formula	symmetry	system	functional	remark	computed energy gap [eV]	observed
Ga4Se3S	P3m1	-	DFT-LDA	-	0.74	-
PbZnI4	P3m1	-	HSE06@PBE	-	1.98	-
RuNi2Si6	P-3m1	+2.4% biaxial strain in the (0001) plane	GGA-PBE	-	0.00	-
cubic strontium zirconium trioxide	Pm-3m	at 5 GPa, started as Pmmm	GGA-PBEsol	-	3.37	-
WReO6	P4/mmm	-	DFT-LDA	-	0.00	-
Bi3SbS6	-	two-dimensional structure	r²SCAN	-	1.16	-
AsP	-	two-dimensional structure	GGA-PBEsol	-	0.57	-
W2S3Se	P3m1	+2% uniaxial strain along [11-20]	HSE06@PBE	-	1.26	-
GePSe3	C2/m	-	HSE06@PBE	-	1.24	-
anatase-type tin(IV) oxide	-	-	GW (G0W0 from PBE)	-	2.69	SnO2 (P42/mnm): optical gap 3.63 eV (powder, diffuse reflectance)
4H-SiC	P63mc	at 5 GPa	GW (G0W0 from PBE)	-	3.08	SiC (4H, P63mc) at ambient pressure: band gap 3.2 eV (298 K)
In4AlAs5	I-4m2	-	r²SCAN	-	0.48	-
LaYV2O6	P-3m1	no spin	HSE	-	0.00	-
Sc2InGaO6	P1	P1 order with 57% unlike pairs	HSE	doubtful: the cells may differ in a second way, such as a distortion that only some of them made, so their differences needn't come from the stated change	4.25	-
Cd5S4Se	Imm2	+2.4% uniaxial strain along [001]	HSE06@PBE	-	1.73	-
Zr6TiTe2	P-62m	-	GGA-PBEsol	-	0.00	-
Ge2Sc2Te5	Cm	-	HSE	-	1.37	-
LaSi2NbO8	I-4m2	+2.25% biaxial strain in the (001) plane, other dimensions held	GGA-PBEsol	-	2.12	-
Cd4SeSTe2	P4/mmm	-	GGA-PBEsol	-	0.00	-
HfZrS4	I-4m2	-	PBEsol+SOC	-	0.20	-
β-gallium mononitride	-	-	HSE	-	2.76	band gap 3.27 eV (zinc-blende, approximate value)
cubic calcium zirconium trioxide	-	-	GW (G0W0 from PBE)	-	4.76	-
zinc monoxide	P42/mnm	-	HSE06@PBE	-	2.63	ZnO (P63mc): band gap 3.4 eV (298 K)
LaH2F	P6/mmm	-1% uniaxial strain along [11-20]	GGA-PBE	-	2.32	-